DFT results

LAK predicts that an α-cristobalite SiO2(001) slab (8.9 Å film) has a calculated smallest direct gap of 4.017 eV. In the lab, bulk SiO2 (P42/mnm) shows an optical gap of 8.75 eV (single crystal, 290 K, optical absorption threshold). PBE predicts that an orthorhombic MgSiN2(010) slab (6.5 Å film) has a surface energy of 1.89 J/m2. PBEsol gives the (110) surface of zinc-blende InSb in F-43m (11.5 Å film) an ionization potential of 4.54 eV. Experimentally, it has an ionisation energy of 4.84 eV (single crystal, (110) face, 1x1 surface). LDA gives the point defect Al_Ni⁰ in Ni4Al3Sn in Im-3m, no. 229 (32-atom cell) a density of states within about 0.4 eV of the Fermi level of 0.302 states/eV per atom. r2SCAN gives the point defect Ga_Ge (site 1 of 2) in a sheet of GeAsSe (25% Ga) (remark: doubtful) an electron affinity of 5.70 eV. PET-OMat-S (machine-learned potential) predicts that PtPdSi2 in Pmn21, no. 31 has a bulk modulus of 158 GPa. PBEsol gives a sheet of Sn4S4TeSe3 (remark: doubtful) an ionization potential of 5.93 eV. r2SCAN predicts that LaPtGe in I41md, no. 109 (remark: doubtful: it includes the strain energy of another functional's geometry) has a formation energy of -1.22 eV/atom. PBE predicts that a SiGe5(100) slab in I-4m2, no. 119 (4.0 Å film, hydrogen-capped) has an electron affinity of 2.91 eV. PBE gives the (110) surface of 3C-SiC in F-43m (9.2 Å film, hydrogen-capped) an electron affinity of 3.08 eV. MACE-MPA-0+D3(BJ) (machine-learned potential) gives Mg2Zn2SnSiO8 in Imm2 a volume of 10.8 Å³/atom. PBE predicts that TiCo2Al in P4/mmm, no. 123 has a formation energy of -0.54 eV/atom. Measurements on TiCo2Al (Fm-3m) find a formation enthalpy of -220 kJ/mol (powder, 298 K, high-temperature direct synthesis calorimetry).